Measurements on Pt (Fm-3m) find a volume of 15.09 Å³/atom (diffraction). DFT-PBE gives Pt in Fm-3m, No. 225 a V/N of 15.6 Å3/atom. DFT (r2SCAN) predicts that CInTi2 MAX phase has a V/N of 15.0 Å3/atom. Experiment gives Au2S (Pn-3m) a volume of 21.09 Å³/atom (diffraction). DFT (r2SCAN) predicts that Au2S in Pn-3m, No. 224 has a V/N of 24.5 Å3/atom. LDA (VWN) predicts that AlInSb2 in P3m1, No. 156 has a calculated band gap E_g of 0.26 eV. DFT-PBEsol gives AlN3Sc2 in P3m1, No. 156 a stiffness matrix element C33 of 303.4 GPa, a stiffness matrix element C44 of 33.29 GPa, a Poisson's ratio (Voigt–Reuss–Hill average) of 0.352, a v_L (polycrystal) of 8.202 km/s, a speed of sound (shear waves, polycrystal) of 3.914 km/s and a Debye temperature Θ_D from the average sound velocity of 558.2 K. PET-OMAD-S (machine-learned potential) predicts that scheelite-type HfSiO4 in I41/a has a bulk modulus B of 247 GPa. As measured, MgO (Fm-3m) has a band gap of 7.8 eV (magnesia). PBE+D3 gives periclase (MgO) a calculated band gap E_g of 4.51 eV. DFT-PBEsol predicts that CNb2Si in P-6m2, No. 187 has a stiffness matrix element C13 of 124.3 GPa, a stiffness matrix element C33 of 450.6 GPa, a stiffness matrix element C44 of 135.8 GPa, a Drude plasma energy ħω_p averaged over directions of 3.293 eV, an intraband plasma frequency ω_p (E ∥ ab) of 3.606 eV and a ħω_p,c of 2.557 eV. optB88-vdW predicts that BSc3Tl in Pm-3m, No. 221 has a DOS within ~0.2 eV of E_F of 1.026 states/eV per atom. Measurements on CTa (Fm-3m) at ambient pressure find a plasma energy of 7.9 eV (fit to optical phase data). DFT-PBEsol gives rock-salt CTa in Fm-3m, No. 225 (P = 8 GPa) a DOS within ~0.2 eV of E_F of 0.304 states/eV per atom, an average Fermi velocity of 9.802 10⁵ m/s, a Drude plasma energy ħω_p averaged over directions of 8.416 eV and a product of resistivity and electron mean free path, averaged over directions of 6.860 10⁻¹⁶ Ω m². DFT-PBE predicts that antifluorite Na2Te has a CBM effective mass of 0.22 m_e. Measurements on ZrO2 (P21/c) at ambient pressure find a volume of 11.70 Å³/atom (diffraction). rigid-ion Morse (force field) predicts that monoclinic ZrO2 in P21/c (at 3 GPa) has a V/N of 11.6 Å3/atom. DFT-PBEsol gives Mg6SbAs3 in Cm a bulk modulus B of 53 GPa. PET-OMAD-S (machine-learned potential) gives SSc2Se in P4/mmm, No. 123 a V/N of 18.3 Å3/atom. revPBE predicts that hcp Hf in P63/mmc (at 4 GPa) has a DOS within ~0.2 eV of E_F of 0.769 states/eV per atom, an average Fermi velocity of 3.724 10⁵ m/s, a Drude plasma energy ħω_p averaged over directions of 4.188 eV, an intraband plasma frequency ω_p (E ∥ ab) of 4.118 eV, a ħω_p,c of 4.323 eV and a product of resistivity and electron mean free path, averaged over directions of 13.90 10⁻¹⁶ Ω m². DFT-PBEsol predicts that As2B3Bi in P3m1, No. 156 has a stiffness matrix element C33 of 279.1 GPa, a stiffness matrix element C44 of 84.64 GPa, a Poisson's ratio (Voigt–Reuss–Hill average) of 0.173, a v_L (polycrystal) of 5.926 km/s, a speed of sound (shear waves, polycrystal) of 3.728 km/s and a Debye temperature Θ_D from the average sound velocity of 487.8 K.